Calculated properties

1. trigonal CaTa<sub>2</sub>O<sub>6</sub> (No. 162): r2SCANh volume 13.2 Å³ per atom [lab value: CaTa2O6 (Pnma): volume = 12.41 Å³/atom (diffraction)]